Simulation summary

We ran HSE06 on In3SbS6 [P21/m] and found that its electronic permittivity is 7.96, its refractive index is 2.82, its birefringence is 0.461, its reflectance below the gap is 0.227 and its electronic polarisability is 38.3 Å³ per formula unit.

When orthorhombic MgPd3O6 [No. 65] is calculated with r²SCAN, the electronic permittivity is 12.5, the ionic permittivity is 4.55, the refractive index is 3.53, the birefringence is 0.570, the reflectance below the gap is 0.312 and the electronic polarisability is 20.7 Å³ per formula unit.

When orthorhombic perovskite terbium orthoferrite is calculated with PBEsol+U, the electronic permittivity is 6.45, the ionic permittivity is 20.2, the refractive index is 2.54, the birefringence is 0.075, the reflectance below the gap is 0.189 and the electronic polarisability is 8.64 Å³ per formula unit. In the lab, it shows an electronic permittivity of 4.81 (orthorhombic perovskite, single crystal, along c, 300 K, infrared reflectivity fit).

We ran r²SCAN and r²SCAN+rVV10 on monoclinic CaSb2O4 [No. 12] and found that its electronic permittivity is 4.35, its ionic permittivity is 9.45, its refractive index is 2.09, its birefringence is 0.249, its reflectance below the gap is 0.124 and its electronic polarisability is 14.4 Å³ per formula unit.

We ran HSE06 on cubic Ca6NbO8 [No. 225] and found that its electronic permittivity is 3.41, its refractive index is 1.85, its birefringence is 0.000, its reflectance below the gap is 0.088 and its electronic polarisability is 22.7 Å³ per formula unit.

We ran HSE06 on rhombohedral Ba7Ti2Nb4O21 [No. 166] and found that its electronic permittivity is 4.46, its refractive index is 2.11, its birefringence is 0.129, its reflectance below the gap is 0.128 and its electronic polarisability is 61.0 Å³ per formula unit.

We ran HSE06 on monoclinic SnGe2F8 [No. 12] and found that its electronic permittivity is 2.62, its refractive index is 1.62, its birefringence is 0.095, its reflectance below the gap is 0.056 and its electronic polarisability is 13.6 Å³ per formula unit.

When tetragonal zinc indium telluride [No. 121] is calculated with r²SCAN and r²SCAN+rVV10, the electronic permittivity is 8.76, the ionic permittivity is 3.01, the refractive index is 2.96, the birefringence is 0.010, the reflectance below the gap is 0.245 and the electronic polarisability is 40.5 Å³ per formula unit.

We ran r²SCAN on monoclinic neodymium orthoantimonate [No. 14] and found that its electronic permittivity is 4.14, its ionic permittivity is 10.8, its refractive index is 2.03, its birefringence is 0.058, its reflectance below the gap is 0.116 and its electronic polarisability is 9.76 Å³ per formula unit.

We ran HSE06 on 2H-BaMnO3 [P63/mmc] and found that its electronic permittivity is 4.54, its refractive index is 2.13, its birefringence is 0.494, its reflectance below the gap is 0.131 and its electronic polarisability is 8.85 Å³ per formula unit.

We ran r²SCAN+U and HSE06 on trigonal Sr3Mn2TiO9 [No. 164] and found that its electronic permittivity is 6.13, its ionic permittivity is 47.6, its refractive index is 2.48, its birefringence is 0.001, its reflectance below the gap is 0.180 and its electronic polarisability is 25.5 Å³ per formula unit.

When tetragonal Mg5Te4S [No. 119] is calculated with HSE06, the electronic permittivity is 4.83, the refractive index is 2.20, the birefringence is 0.013, the reflectance below the gap is 0.140 and the electronic polarisability is 41.3 Å³ per formula unit.

When triclinic BiCoF6 [No. 2] is calculated with HSE06, the electronic permittivity is 2.90, the refractive index is 1.70, the birefringence is 0.067, the reflectance below the gap is 0.068 and the electronic polarisability is 10.9 Å³ per formula unit.

When orthorhombic WMoTe4 [No. 35] is calculated with r²SCAN and r²SCAN+rVV10, the electronic permittivity is 14.3, the ionic permittivity is 0.87, the refractive index is 3.78, the birefringence is 1.499, the reflectance below the gap is 0.339 and the electronic polarisability is 30.8 Å³ per formula unit.

We ran HSE06 on rhombohedral calcium orthovanadate [No. 166] and found that its electronic permittivity is 3.55, its refractive index is 1.88, its birefringence is 0.018, its reflectance below the gap is 0.094 and its electronic polarisability is 18.2 Å³ per formula unit. In the lab, Ca3V2O8 (R3c) shows a refractive index of 1.89 (single crystal).

We ran r²SCAN on orthorhombic mercury(I) monofluorophosphate [No. 72] and found that its electronic permittivity is 3.62, its ionic permittivity is 5.72, its refractive index is 1.90, its birefringence is 0.381, its reflectance below the gap is 0.097 and its electronic polarisability is 13.9 Å³ per formula unit.